Benchmark for half-Heusler UNiSn

Volume. Experiment gives 21.69 Å³/atom (diffraction). Calculations give 21.84 Å³/atom with PBE and 21.9 Å³/atom with r2SCAN.

Lattice constant a. In the lab it is 6.384 Å (diffraction) and 6.39 Å (diffraction). Calculations give 6.296 Å with PBEsol.

Band gap. In the lab it is 0.06 eV (activated electrical resistivity). Calculations give 0.00 eV with r2SCAN and 0.00 eV with PBE.